First-principles data

At the r2SCAN+SOC level, Ag2CdPbS2Se2 (space group Fmm2, #42) shows a formation energy per atom of -0.32 eV per atom.
At the HSE06 level, rock-salt ZrN (space group Fm-3m) (+1.5% biaxial strain in the (111) plane) shows a density of states N(E) averaged over approximately E_F ± 0.2 eV of 0.280 states/eV per atom and an average band velocity magnitude at E_F of 11.70 10⁵ m/s.
According to r2SCAN+D3(BJ), magnesium metastannate (space group P2_1/m, #11) (+1.5% biaxial strain parallel to (001)) has an average volume per atom of 13.8 Å^3/atom.
According to SevenNet-0 (machine-learned potential), Co3NbRu3Ta (space group P4mm, #99) has a formation energy per atom of -0.15 eV per atom.
At the PBEsol level, TiNb2CN2 (space group P-3m1) (remark: without LO-TO splitting) shows a highest phonon wavenumber at q = 0 (without LO–TO splitting) of 657 cm-1.
Measurements on MgSeO4 (phase not stated) find a formation enthalpy of -968.51 kJ/mol (298 K). At the LDA level, magnesium selenate (space group Pmn2_1, #31) (remark: doubtful: it includes the strain energy of another functional's geometry) shows a formation energy per atom of -1.72 eV per atom.
According to HSE06, KNaCu2Se2 (space group P-3m1) has an average volume per atom of 22.4 Å^3/atom.
According to PET-MAD-S 1.6 (machine-learned potential), AgAuSn (space group F-43m) has a lowest optical-branch frequency at the BZ center (negative for an imaginary mode) of 106.3 cm-1.
According to HSE06, Al3GaSb2Bi2 (space group Fmm2) (-2% uniaxial strain along [010]) has an average volume per atom of 30.3 Å^3/atom.
At the PBEsol+DMFT level, BTeTi2 (space group R-3m, #166) shows a largest persistent d-electron local moment in the paramagnet of 0.113 μ_B, a maximum equal-time d-shell moment of 1.583 μ_B and a quasiparticle mass enhancement of 1.143.
According to PBEsol, ordered In0.5Al0.5S (space group C2/c, #15) (in the InAlSe2 lattice) (remark: without LO-TO splitting) has a highest phonon wavenumber at q = 0 (without LO–TO splitting) of 462 cm-1.
As measured, BiO3Sc (C2) has a volume of 13.73 Å³/atom (diffraction). According to SevenNet-0+D3(BJ) (machine-learned potential), BiO3Sc (space group C2/m, #12) has an average volume per atom of 14.2 Å^3/atom.
At the PET-OMat-S (machine-learned potential) level, AlB2-type ScZn2 (-2% biaxial strain parallel to (0001)) shows an E_strain of 8.151 meV per atom and an average in-plane normal stress (+ tensile, − compressive) of -3.844 GPa.
At the HSE06 level, CoMo2RuW (space group Fmm2, #42) shows a density of states N(E) averaged over approximately E_F ± 0.4 eV of 0.617 states/eV per atom.
According to HSE12+SOC, C4Ti3W (space group R-3m, #166) has a density of states N(E) averaged over approximately E_F ± 0.2 eV of 0.154 states/eV per atom.
At the HISS level, ZrZn5 (space group Cmmm) shows a compression modulus of 95 GPa.